Compound & Symmetry & System & Theory & Remark & Result & measured \\
\hline
Ca2Si5N8 & Cc & (110) surface & DFT-r2SCAN & may be polar & surface formation energy 2.2 J/m2 & - \\
HfZrIr & Fmmm & (111) surface & DFT-r2SCAN & - & non-dissociative H2O adsorption energy with the r2SCAN functional -1.11 eV & - \\
Be7 Mg1 Sb16 Sn8 & I-4 & - & HSEsol & - & atomic volume 28 Å^3/atom & - \\
tetragonal platinum(II) oxide & - & (211) surface plane & DFT-r2SCAN & - & work function Φ 5.9 eV & - \\
Fe1 Ni4 Zn3 & P4/mmm & - & DFT-r2SCAN & - & bulk modulus B 165 GPa & - \\
Ca2 Hg1 Se5 Zn2 & I-4m2 & - & r2SCAN+rVV10 & - & atomic volume 28 Å^3/atom & - \\
tungsten diselenide & P63/mmc & Zn interstitial & the study of a defect (r2SCAN+rVV10, against HSE06's band edges) & - & ΔEf of the defect at midgap under optimal growth conditions for its formation 2.84 eV; interstitial E_f at EF = Eg/2 (elemental chemical potential) 2.10 eV & - \\
Pd2 S1 & Cmcm & (010) surface plane & DFT-r2SCAN & - & surface formation energy 0.1 J/m2 & - \\
Nb1 O4 Ta1 & C2/m & neutral O vacancy & DFT-r2SCAN & - & change in net magnetic moment per vacancy 0.00 μB & - \\
InGa2AlO6 & C2/c & interstitial H & derived from HSE06, and from a hydrogen-like model (on r2SCAN's band mass), and from the study of a defect (r2SCAN, against HSE06's band edges) & - & formation energy of H⁺ with the Fermi level at the H donor level 1.49 eV & - \\
Cd3 Hg1 S4 & P-43m & - & r2SCAN+rVV10 & - & mass density 5.49 g cm⁻³; E_compound − E_competing phases 15 meV/atom; atomization energy per atom 2.76 eV atom⁻¹ & - \\
Bi3 Sb1 Te6 & P21/m & (20-3) surface plane & DFT-r2SCAN & - & surface formation energy 0.1 J/m2 & - \\
Ca1 In3 & P63/mmc & - & r2SCAN+rVV10 & - & atomic volume 25 Å^3/atom & - \\
In1 N3 Zr4 & P63/mmc & He interstitial & DFT-r2SCAN & in a cell of 48 atoms & interstitial helium binding energy -2.93 eV; lattice volume expansion due to a single helium interstitial 5.2 Å³ & - \\
Hf2TcGa2 & P4/mbm & (221) surface & DFT-r2SCAN & - & surface formation energy 2.2 J/m2 & - \\
rhombohedral antimony & R-3m & - & DFT-r2SCAN & - & atomic volume 32 Å^3/atom & volume = 30.21 Å³/atom (299 K, diffraction) \\